Calculated properties

H<sub>4</sub>FeO<sub>2</sub>Cl<sub>2</sub> in C2/m, no. 12 was studied in DFT-r2SCAN (remark: doubtful: it relaxed to a cell whose proportions differ from the given one's by over 8%), where its total magnetic moment per atom equals 0.44 μB per atom. In experiments on it, the saturation moment per atom is 0.4722 μB (in a saturating field, 4 K, static-field magnetization).
Within PW91, L10 FeNi is found to have a total magnetic moment per atom of 1.57 μB per atom. Measurements on Fe0.5Ni0.5 (alloy, Fm-3m) find a saturation moment per atom of 1.65 μB (magnetisation).
Within DFT-PBE, Fe2PtPd in Pmmm is found to have a total magnetic moment per atom of 1.65 μB per atom.
Fe<sub>3</sub>Co<sub>2</sub>(0001) surface in R-3m, no. 166 (4.1 Å thick film) was studied in DFT-PBE, where its total magnetic moment per atom equals 2.37 μB per atom.
A sheet of MnP2SnS6 was studied in DFT (LDA), where its total magnetic moment per atom equals 0.50 μB per atom.
PdNi(10-10) surface in R-3m, no. 166 (5.4 Å thick film) was studied in DFT (LDA), where its total magnetic moment per atom equals 0.56 μB per atom.
VTaO<sub>4</sub> in Cmmm, no. 65 was studied in DFT-PBEsol, where its total magnetic moment per atom equals 0.33 μB per atom.
Within DFT-PBE, the (11-20) surface of α-NaFeO2 in R-3m (6.1 Å film) (remark: not the ground state) is found to have a total magnetic moment per atom of 0.75 μB per atom.
Within DFT-PBE, Zr<sub>3</sub>HfCr<sub>2</sub>N<sub>6</sub> in P-62m, no. 189 is found to have a total magnetic moment per atom of 0.21 μB per atom.
Within vdW-DF2, CuCrBr4 in P2/m is found to have a total magnetic moment per atom of 0.50 μB per atom.
CoCuAl(110) surface in F-43m, no. 216 (7.8 Å thick film) was studied in DFT-PBE, where its total magnetic moment per atom equals 0.18 μB per atom.
Within DFT-PBEsol, CoNiAg<sub>2</sub>Cu<sub>4</sub> in P4/nmm, no. 129 is found to have a total magnetic moment per atom of 0.17 μB per atom.
Within PBE+D3(BJ), VPt<sub>3</sub>Se<sub>8</sub> in P-3m1, no. 164 is found to have a total magnetic moment per atom of 0.14 μB per atom.
Within DFT-PBE, PdNi<sub>2</sub> in I4/mmm, no. 139 is found to have a total magnetic moment per atom of 0.54 μB per atom.
A nanosheet of nickel metavanadate in C2/m, no. 12 (1-layer) was studied in DFT (LDA), where its total magnetic moment per atom equals 0.22 μB per atom.
Co<sub>2</sub>Ni(0001) surface in P-3m1, no. 164 (6.0 Å thick film) was studied in DFT-PBEsol, where its total magnetic moment per atom equals 1.32 μB per atom.
HfZrTi<sub>2</sub>VN<sub>5</sub> in Imm2, no. 44 was studied in DFT-PBE, where its total magnetic moment per atom equals 0.11 μB per atom.
The (110) surface of Mn2ZnAl in P4/mmm (3.9 Å film) was studied in DFT-PBE, where its total magnetic moment per atom equals 1.78 μB per atom.
nickel orthotitanate in Fd-3m, no. 227 was studied in DFT-PBEsol, where its total magnetic moment per atom equals 0.57 μB per atom.
MnCoP in P-62m, no. 189 was studied in DFT-PBE, where its total magnetic moment per atom equals 1.01 μB per atom. As measured, MnCoP (Pnma) has a net moment of 1.01 μB/atom (from the magnetisation).
RuCoSi<sub>2</sub> in P2<sub>1</sub>, no. 4 was studied in DFT-PBE, where its total magnetic moment per atom equals 0.22 μB per atom.
Within DFT-PBE, Mn<sub>3</sub>Sn(0001) surface in P6<sub>3</sub>/mmc, no. 194 (4.3 Å thick film) is found to have a total magnetic moment per atom of 2.53 μB per atom.
Within DFT-PBEsol, a film with its surfaces parallel to the (110) planes of manganese telluride (roughly 10 angstroms thick) (remark: not the ground state) is found to have a total magnetic moment per atom of 2.16 μB per atom.
Within DFT (LDA), Ni in Fm-3m is found to have a total magnetic moment per atom of 0.60 μB per atom. Experiment gives Ni (Fm-3m) a saturation moment per atom of 0.6 μB (bulk value).
LaCrGe<sub>3</sub> in P6<sub>3</sub>/mmc, no. 194 was studied in DFT-r2SCAN, where its total magnetic moment per atom equals 0.33 μB per atom. In experiments on LaCrGe3 (P63/mmc), the saturation moment per atom is 0.25 μB (hexagonal).
Within RPBE, a nanosheet of vanadium(III) chloride is found to have a total magnetic moment per atom of 0.50 μB per atom.
Within DFT-PBE, CoCu<sub>2</sub> in I4/mmm, no. 139 is found to have a total magnetic moment per atom of 0.54 μB per atom.
Mn<sub>2</sub>STe(11-20) surface in R3m, no. 160 (6.3 Å thick film) was studied in DFT-PBE, where its total magnetic moment per atom equals 2.33 μB per atom.
KMnFeAs<sub>2</sub>(110) surface in Cmme, no. 67 (7.3 Å thick film) was studied in DFT-PBEsol, where its total magnetic moment per atom equals 0.74 μB per atom.
A film with its surfaces parallel to the (100) planes of cobalt aluminide (~8 Å thick, indexed on the ordered crystal's axes, outermost Al replaced by Si) was studied in DFT (LDA), where its total magnetic moment per atom equals 0.26 μB per atom.
nickel phosphorus trisulfide in C2/m, no. 12 was studied in PBE+D3(BJ) (remark: not the ground state), where its total magnetic moment per atom equals 0.39 μB per atom.
Within PW91, L10 MnGa(110) surface in P4/mmm, no. 123 (5.6 Å thick film) is found to have a total magnetic moment per atom of 1.20 μB per atom.